When HfS (No. 109) is calculated with DFT (PBEsol), the cell volume per atom is 16.6 Å³/atom.
We ran HISS on Cu₃AlGa₂O₆ (No. 12) and found that its cell volume per atom is 10.5 Å³/atom.
We ran PET-MAD-S 1.6 (machine-learned potential) on CdZnS₂ (No. 156) and found that its cell volume per atom is 22.4 Å³/atom.
When chalcopyrite BeSiN₂ (No. 122) (at 10 GPa) is calculated with DFT (PBEsol), the cell volume per atom is 8.1 Å³/atom. As measured, BeSiN2 (Pna21) at ambient pressure has a volume of 8.36 Å³/atom (diffraction).